{"compound": "LaZnSi", "space_group": "Imma", "method": "MACE-MPA-0 (machine-learned potential)", "remark": "without LO-TO splitting", "highest optical phonon frequency at Γ [cm^-1]": 345}
{"compound": "BaSrHgAs2", "space_group": "Cmc21", "method": "PET-OMat-S (machine-learned potential)", "remark": "without LO-TO splitting", "highest optical phonon frequency at Γ [cm^-1]": 158}
{"compound": "Mg3PCl3", "space_group": "Pm-3m", "method": "PBEsol", "remark": "without LO-TO splitting", "highest optical phonon frequency at Γ [cm^-1]": 337}
{"compound": "V5Ag", "space_group": "Cmmm", "method": "r²SCAN", "remark": "without LO-TO splitting", "highest optical phonon frequency at Γ [cm^-1]": 297}
{"compound": "LaAgMo2O8", "space_group": "I-4", "system": "+1.5% biaxial strain in the (001) plane", "method": "r²SCAN", "remark": "without LO-TO splitting", "highest optical phonon frequency at Γ [cm^-1]": 893}
{"compound": "Hf2Mn3Ga", "space_group": "R-3m", "system": "+0.5% equibiaxial strain in (0001)", "method": "PBEsol", "remark": "without LO-TO splitting", "highest optical phonon frequency at Γ [cm^-1]": 350}
{"compound": "RuPt", "space_group": "P4/mmm", "method": "r²SCAN", "remark": "without LO-TO splitting", "highest optical phonon frequency at Γ [cm^-1]": 206}
{"compound": "BaCdCuAs2", "space_group": "I-4m2", "method": "PBEsol", "remark": "without LO-TO splitting", "highest optical phonon frequency at Γ [cm^-1]": 190}
{"compound": "K2InCl5", "space_group": "C2", "system": "in the K2InBr5 lattice", "method": "r²SCAN", "remark": "without LO-TO splitting", "highest optical phonon frequency at Γ [cm^-1]": 283}
{"compound": "Heusler MgNi2Sb", "method": "r²SCAN", "remark": "without LO-TO splitting", "highest optical phonon frequency at Γ [cm^-1]": 282}
{"compound": "Hf4IrAu", "space_group": "P4/mmm", "system": "+1% [001] uniaxial strain", "method": "r²SCAN", "remark": "without LO-TO splitting", "highest optical phonon frequency at Γ [cm^-1]": 177}
{"compound": "CsBrF2", "space_group": "Pnnm", "system": "(010)-plane biaxial strain: +1.5%, cell clamped out of plane", "method": "PBEsol", "remark": "without LO-TO splitting", "highest optical phonon frequency at Γ [cm^-1]": 449}
{"compound": "KAg3ZrSe4", "space_group": "P-43m", "method": "PBEsol", "remark": "without LO-TO splitting", "highest optical phonon frequency at Γ [cm^-1]": 288}
{"compound": "zinc-blende CdTe", "space_group": "F-43m", "system": "+1% uniaxial strain along [001]", "method": "PBEsol", "remark": "without LO-TO splitting", "highest optical phonon frequency at Γ [cm^-1]": 142, "experiment": "unstrained CdTe (F-43m): highest zone-centre phonon 141 cm⁻¹ (Raman scattering)"}
{"compound": "ordered GeS1.25Se0.75", "space_group": "Pm", "method": "rVV10", "remark": "without LO-TO splitting", "highest optical phonon frequency at Γ [cm^-1]": 344}
{"compound": "ordered Ba2AsBr0.5I0.5", "space_group": "R-3m", "method": "SevenNet-0 (machine-learned potential)", "remark": "without LO-TO splitting", "highest optical phonon frequency at Γ [cm^-1]": 137}